First-principles data

With DD-r2SCANH with spin-orbit coupling, we obtain for Mg3Hg2Se5 (Cmc21) a theoretical bandgap energy of 2.4 eV. Calculations on Cd3ZnTe4 (I-42m) with HSE yield a theoretical bandgap energy of 1.6 eV. Calculations on Sc35InSb18P18 (P3m1) with r²SCAN yield a net magnetization of 0.0 μB per atom. With r²SCAN, we obtain for a neutral vacancy on the Cr sublattice in MgInCrS$_{4}$ (#74) a net magnetic moment of the vacancy supercell relative to the pristine supercell of 4 μB. Calculations on GeBrF (#62) with r2SCAN+rVV10 yield a formation energy of -1.4 eV per atom. Calculations on BaZnSnS$_{4}$ (#43) with r²SCAN yield a mass density of 3.93 g cm⁻³, a decomposition energy ΔE$_{d}$ (compound minus competing phases) of -12 meV atom⁻¹ and a crystal binding energy relative to isolated atoms of 3.90 eV per atom. As measured, it has a density of 4.019 g/cm³ (orthorhombic, calculated from X-ray cell). With r²SCAN, we obtain for ZnHf$_{4}$N$_{3}$ (#194) a mass density of 12.60 g cm⁻³, a decomposition energy ΔE$_{d}$ (compound minus competing phases) of 62 meV atom⁻¹, a crystal binding energy relative to isolated atoms of 6.63 eV per atom and a DOS at the Fermi level of 0.32 per eV per atom. With HSEsol, we obtain for In$_{10}$Si$_{2}$O$_{19}$ (#36) a net magnetization of 0.0 μB per atom. Calculations on Y3Au2 (P4/mbm) with r²SCAN yield a net magnetization of 0.0 μB per atom. With r2SCAN+rVV10, we obtain for In$_{6}$SnBr$_{8}$ (01$\bar{1}$2) (#148) an E$_{surf}$ of 0.2 J/m2. With r2SCAN (on a learned potential's structures, which DFT didn't relax again where its forces were small, with any size correction from that potential's own relaxations), we obtain for CdGa$_{2}$SnO$_{6}$ (#146) an activation barrier for oxygen vacancy migration in three dimensions of 1.07 eV. With HSE, we obtain for Ho$_{2}$TeSe$_{2}$ (#71) (remark: 4f levels left out) a theoretical smallest direct gap of 2.55 eV and a theoretical E$_{g}$ (with SOC) of 1.84 eV. Calculations on cubic AlSb with LDA yield a volume of 28 Å³ per atom. When it is measured, the volume is 28.86 Å³/atom (diffraction). With r2SCAN+U, we obtain for Mg$_{4}$Fe$_{3}$SnP$_{16}$O$_{48}$ (#2) a bulk elastic modulus of 64 GPa. Calculations on Cu2MgIn2S5 (C222) with HSE yield a theoretical bandgap energy of 1.5 eV. Calculations on Ti4CN3 (R-3m) with r2SCAN+rVV10 yield a mass density of 5.31 g cm⁻³, a decomposition energy ΔE$_{d}$ (compound minus competing phases) of 11 meV atom⁻¹, a crystal binding energy relative to isolated atoms of 7.01 eV per atom and a DOS at the Fermi level of 0.34 per eV per atom.